Simulation summary

DFT-PBE predicts that Na2ReSe4 [P-62m] has a formation energy of -0.41 eV per atom.

r2SCAN+rVV10 gives the Lu-Pd-Pb compound Lu2Pd2Pb [P4/mbm] a density of states within about 0.2 eV of the Fermi level of 0.496 states/eV per atom.

DFT-r2SCAN predicts that a free-standing 2D crystal of WMoS2Se2 (isotropic in-plane strain of +0.8%) has a calculated smallest direct gap of 1.775 eV.

DFT-r2SCAN gives Sc4SiO8 [C2/m] (at 1.5 GPa) a mean electron effective mass of 2.42 electron masses.

DFT (LDA) predicts that titanium nitride (Ti2N) [P-3m1] has a formation energy of -1.58 eV per atom. When Ti2N (P42/mnm) is measured, the formation enthalpy is -397.4 kJ/mol (handbook value quoted as experimental).

vdW-DF-C09 predicts that silver bismuth chloride (AgBiCl4) [C2/m] (remark: without LO-TO splitting) has a highest zone-center phonon frequency of 240 cm⁻¹.

WC gives magnesium titanium oxide (MgTi2O5) [Pmmn] (remark: doubtful: it includes the strain energy of another functional's geometry) a formation energy of -2.93 eV per atom. In experiments on MgTi2O5 (Cmcm), the formation enthalpy is -2509.3 kJ/mol (298 K, solution calorimetry).

SevenNet-l3i5 (machine-learned potential) predicts that hexagonal CdSe has a volume of 30.0 Å³ per atom. Experimentally, CdSe (P63mc) has a volume of 28.05 Å³/atom (diffraction).